Calculations on trigonal MgCdZn2S4 in P3m1, trigonal (+0.75% biaxial strain in the (0001) plane) with PBEsol yield a hole mass (harmonic mean over directions) of 0.505 m_e, an energy relative to the unstrained cell of 0.826 meV/atom and a mean in-plane stress, positive in tension of 0.838 GPa. Calculations on trigonal ordered Sn0.5Si0.5C in P3m1, trigonal (-2.25% biaxial strain in the (0001) plane, other dimensions held) with GW (G0W0 from PBE) yield a theoretical band gap of 2.2 eV. With PBE+D3(BJ), we obtain for rhombohedral BiSb3Te6 in R3m, rhombohedral a density of 6.956 g/cm³, a mean distance to the nearest neighbour of 3.049 Å, a lattice constant a of 4.302 Å, a lattice constant c of 59.87 Å and a mean distance from the Te site to its first shell of neighbours of 3.098 Å. With PBEsol, we obtain for orthorhombic PNbO4 in Cmmm, orthorhombic a formation energy of -2.1 eV/atom. With PET-OMAD-S (machine-learned potential), we obtain for monoclinic TiW2Ge3Si3 in Cm, monoclinic (remark: without LO-TO splitting) a highest zone-center phonon of 368 cm-1. Calculations on orthorhombic Fe2RhCo in Cmmm, orthorhombic with LDA yield a magnetic moment of 2.1 μB/atom. With PBEsol, we obtain for InGaAlP3 in P3m1 (+1% biaxial strain in the (0001) plane) a lattice constant a of 3.992 Å, a lattice constant c of 9.673 Å, a density of 3.788 g/cm³, a mean distance to the nearest neighbour of 2.393 Å, a shortest distance from Al to its first shell of neighbours of 2.353 Å and a longest distance from Al to its first shell of neighbours of 2.415 Å. With r²SCAN, we obtain for bcc Ti a volume of 17 Å³/atom. Experiment gives it a volume of 17.68 Å³/atom (298 K, diffraction).